First-principles data

1. beta-BFe, spins ferromagnetic: revPBE V/N 8.1 Å^3/atom; vs experiment: BFe (Pnma): volume 8.23 Å³/atom (300 K, diffraction)
2. AlInO3 [P6_3/mmc], +1% biaxial strain in the (10-10) plane: PET-OMAD-S (machine-learned potential) strain-induced change in total energy 2.040 meV/atom, mean biaxial stress (tension positive) 2.945 GPa
3. AlN3ScY [P3m1], -0.8% biaxial strain in the (10-10) plane: PBEsol V/N 11.1 Å^3/atom
4. N5Ta3 [Cmcm], -3% biaxial strain in the (001) plane: PBEsol V/N 12.3 Å^3/atom; vs experiment: unstrained N5Ta3 (Cmcm): volume 12.82 Å³/atom (diffraction)